DFT results

crystal & space group & case & functional & remark & result & measured \\
\hline
ordered Ga$_{0.5}$Al$_{0.5}$P & P$\bar{4}$m2 & - & MS2 & - & volume 20.6 Å³/atom & - \\
H$_6$KRuY & F$\bar{4}$3m & - & r2SCAN meta-GGA & - & total (electronic + ionic) dielectric constant 17.2 & - \\
Al$_2$Mg$_2$Ni$_3$Pd & I4mm & - & HSE06 hybrid DFT & - & D(E) averaged from about 0.4 eV below to about 0.4 eV above E$_F$ 0.354 states/eV per atom; highest Γ-point phonon frequency of the simulation cell 353.0 cm^-1; energy of mixing ΔE$_{mix}$ (reference states: MgNi$_2$Al and MgPd$_2$Al, both in space group P4/mmm) 11.13 meV atom⁻¹ & - \\
TiMn2Ga & Fm-3m & on the lattice of WMn2Ga & WC & doubtful & net magnetic moment μ 0.76 Bohr magnetons per atom & - \\
MgY2Ag & P4/mmm & - & r2SCAN meta-GGA & without LO-TO splitting & highest optical phonon frequency at Γ 226 cm^-1 & - \\
Hf$_3$W$_2$ & R$\bar{3}$m & - & DFT-LDA & - & D(E) averaged from about 0.2 eV below to about 0.2 eV above E$_F$ 0.903 states/eV per atom & - \\
Cl$_4$InNa & I$\bar{4}$ & - & DFT-LDA & - & volume 27.8 Å³/atom & - \\
Li3N & Pm-3m & - & GGA-PBEsol & - & volume 14.3 Å³/atom & Li3N (P6/mmm): volume = 11.36 Å³/atom (diffraction) \\
monoclinic wolframite-type CuWO4 & P2/c & +1% biaxial strain in the (010) plane & PET-OMat-S (machine-learned potential) & not the ground state & volume 11.6 Å³/atom & unstrained CuWO4 (P-1): volume = 11.02 Å³/atom (diffraction) \\
Pd$_2$Sc & Fddd & - & PET-OMat-S (machine-learned potential) & - & B$_0$ 128 GPa & - \\
CsIrSe2 & P-3m1 & - & r2SCAN meta-GGA & - & lowest q = 0 optical phonon frequency ν$_{opt}$ (minus sign if imaginary) 53.70 cm^-1; direction-averaged optical dielectric constant 8.974; n$_{avg}$ (long-wavelength limit, mean over directions) 2.996 & - \\
FGeH$_6$N & R3m & - & r2SCAN+D3(BJ) & - & volume 10.1 Å³/atom & - \\
F$_6$ScTl & R$\bar{3}$ & at 15 GPa & HISS & - & lowest q = 0 optical phonon frequency ν$_{opt}$ (minus sign if imaginary) 23.23 cm^-1 & - \\
Si$_2$V & Fddd & - & GGA-PBEsol & - & calculated density 4.764 g/cm3; mean nearest-neighbour distance 2.454 Å; lattice parameter a 4.507 Å; cell length b 7.929 Å; unit-cell edge length c 8.357 Å; average distance from the V site to its 10 nearest neighbors 2.564 Å & Si2V (CrSi2 type, P6222): density = 4.71 g/cm³ (X-ray) \\
Ga$_3$InP$_2$Sb$_2$ & P3m1 & - & HSE06 hybrid DFT & - & lowest q = 0 optical phonon frequency ν$_{opt}$ (minus sign if imaginary) 40.60 cm^-1 & - \\
ordered Cd$_{0.2}$Mg$_{0.8}$O & I$\bar{4}$m2 & - & HSE06 hybrid DFT & doubtful & hole effective mass m$_h$* harmonically averaged over directions 1.665 mₑ & - \\
ordered In$_{0.2}$Al$_{0.8}$P & I$\bar{4}$ & - & DFT-LDA & - & ΔE$_f$ -0.56 eV/atom & - \\
Cl$_4$Cs$_2$InTl & P2/m & - & r2SCAN meta-GGA & - & volume 37.6 Å³/atom & - \\
Cd$_7$S$_2$Se$_2$Te$_3$ & R3m & - & PET-OMat-S (machine-learned potential) & without LO-TO splitting & highest optical phonon frequency at Γ 257 cm^-1 & - \\
Ba$_2$O$_4$Pd & Cmmm & - & SevenNet-l3i5 (machine-learned potential) & - & ΔE$_f$ -1.58 eV/atom & - \\
Cu$_2$PtTi & I4/mmm & - & HISS+SOC & - & D(E) averaged from about 0.2 eV below to about 0.2 eV above E$_F$ 0.502 states/eV per atom; mean Fermi velocity ⟨v$_F$⟩ 4.553 10⁵ m/s & - \\
AlLuSn & P$\bar{6}$m2 & - & GGA-PBEsol & without LO-TO splitting & highest optical phonon frequency at Γ 248 cm^-1 & - \\
Al$_4$Mo$_3$Nb & Pm & - & r2SCAN+rVV10 & - & volume 15.4 Å³/atom & - \\
Cd$_3$S$_3$TeZn & Pm & (010) plane strained biaxially by +1%, remaining dimensions unchanged & r2SCAN meta-GGA & - & calculated E$_g$ (direct) 1.141 eV & - \\